| formula | symmetry | system | functional | remark | result | observed |
|---|---|---|---|---|---|---|
| Cu2ZrP2 | P-3m1 | - | DFT (PBEsol) | - | E<sub>form</sub> -0.73 eV per atom | - |
| CdI2-type iridium ditelluride | - | - | PBE+D3(BJ) | - | lattice constant a 3.940 Å; c-axis length 5.295 Å | a = 3.93, c = 5.393 Å (CdI2 type) |
| mercury indium gallium selenide Hg<sub>2</sub>InGa<sub>3</sub>Se<sub>8</sub> | #5 | - | DFT (LDA) | doubtful: it includes the strain energy of another functional's geometry | E<sub>mix</sub> (ref. HgIn<sub>2</sub>Se<sub>4</sub> and HgGa<sub>2</sub>Se<sub>4</sub>, both I-4) 4.674 meV per atom | - |
| SnSi6C7 | R3m | P substituting for C (site 4 of 7), 14.3% P | DFT (LDA) | - | computed ε(lowest unoccupied) − ε(highest occupied) 0.000 eV | - |
| Ga<sub>6</sub>TeSe<sub>5</sub> | - | sheet | DFT (r2SCAN) | - | E<sub>form</sub> -0.62 eV per atom | - |
| BN (boron nitride) | #187 | - | DFT (LDA) | - | atomic volume 8.7 Å³ per atom | BN (F-43m): volume = 5.91 Å³/atom (diffraction) |
| ordered Hf<sub>0.75</sub>Ti<sub>0.25</sub>N | #139 | O replacing N (next to 4 Hf and 2 Ti), 1 in every 16 substituted | DFT (PBE) | - | lattice constant a 4.492 Å; c-axis length 8.972 Å; average bond length at the dopant site (6 nearest neighbors) 2.351 Å; ΔV/V (per-atom volumes) 0.276 % | - |
| ordered Sc<sub>2</sub>In<sub>0.5</sub>Ga<sub>0.5</sub> | #187 | - | DFT (PBEsol) | doubtful: it includes the strain energy of another functional's geometry | E<sub>form</sub> -0.46 eV per atom | - |
| platinum aluminum germanide Pt<sub>4</sub>Al<sub>3</sub>Ge | #146 | - | MACE-MPA-0 (machine-learned potential) | - | atomic volume 14.9 Å³ per atom | - |
| calcium gold silver antimonide Ca<sub>2</sub>AuAgSb<sub>4</sub> | #115 | neutral Au vacancy defect, supercell size: 32 atoms, reference: pure elements | DFT (r2SCAN) | - | defect formation energy 0.91 eV | - |
| La-In compound LaIn<sub>3</sub> | #221 | Sb replacing In, 16.7% Sb doping | DFT (PBEsol) | - | mean density of states in a window of roughly ±0.4 eV centred on E<sub>F</sub> 0.536 states/eV per atom | - |
| TaWGeSi<sub>3</sub>(010) surface | #38 | 9.2 Å thick | PET-OMat-S (machine-learned potential) | - | surface energy per unit area 1.82 J/m2 | - |
| Ti<sub>2</sub>BC(100) surface | #11 | 4.4 Å thick | DFT (r2SCAN) | - | surface energy per unit area 1.80 J/m2 | - |
| L12 Ni3Fe | Pm-3m | - | vdW-DF-C09 | doubtful | average electron speed at the Fermi level 2.964 10⁵ m/s | - |
| ordered PbS<sub>0.5</sub>Se<sub>0.5</sub>(11-20) surface | #166 | 6.4 Å thick | DFT (PBEsol) | - | surface energy per unit area 0.61 J/m2 | - |
| InBi (indium bismuthide) | #71 | - | DFT (PBEsol) | - | E<sub>form</sub> 0.01 eV per atom | - |